{"formula": "Ta2MoGa", "sg": "Fm-3m", "xc": "PET-MAD-S 1.6 (machine-learned potential)", "remark": "without LO-TO splitting", "highest zone-center phonon frequency [cm⁻¹]": 203}
{"formula": "ordered RuGe0.75Si0.25", "sg": "R3, rhombohedral", "xc": "PBE0", "remark": "doubtful: the step to a band edge, which was taken from another method's bands, may not hold here", "theoretical band gap [eV]": 1.27}
{"formula": "CdIn2SnO6", "sg": "P-6m2", "xc": "r2SCAN meta-GGA", "formation energy [eV per atom]": -1.49}
{"formula": "ZrSiO4", "sg": "P21", "measured": "ZrSiO4 (phase not stated): band gap 6.5 eV", "xc": "DFT-LDA", "theoretical band gap [eV]": 2.32}
{"formula": "ordered Sn0.5Si0.5O2", "sg": "P2, monoclinic", "case": "biaxially strained by -1.2% in the (100) plane", "xc": "rigid-ion Morse (force field)", "volume [Å³ per atom]": 14.5}
{"formula": "Cl4Zr", "sg": "P2/c, monoclinic", "case": "under an applied pressure of 1.5 GPa", "xc": "PBE+D3(BJ)", "mean electron effective mass [electron masses]": 2.25}
{"formula": "BiGaGe2S5", "sg": "P3m1, trigonal", "xc": "rev-vdW-DF2", "hole mass (harmonic mean over directions) [m_e]": 0.508}
{"formula": "rock salt ClCs", "measured": "refractive index 1.534 (rock-salt, at 589 nm, high-temperature phase); ClCs (Pm-3m): electronic permittivity 2.6", "xc": "DFT (PBE)", "mean electronic relative permittivity": 2.366, "long-wavelength refractive index (mean over directions)": 1.538, "birefringence (extraordinary less ordinary index)": 0.000}
{"formula": "CrNbN2", "sg": "R-3m", "xc": "DFT (PBEsol)", "density [g/cm³]": 7.611, "mean distance to the nearest neighbour [Å]": 2.085}
{"formula": "ordered AlAs0.5Sb0.5", "sg": "P3m1, trigonal", "xc": "r2SCAN+D3(BJ)", "remark": "doubtful: it includes the strain energy of another functional's geometry", "formation energy [eV per atom]": -0.37}
{"formula": "2H-TaS2", "sg": "P63/mmc", "xc": "rev-vdW-DF2", "density of states within about 0.2 eV of the Fermi level [states/eV per atom]": 0.760}
{"formula": "W3MoO12", "sg": "P4/mmm", "xc": "PET-OMat-S (machine-learned potential)", "volume [Å³ per atom]": 14.2}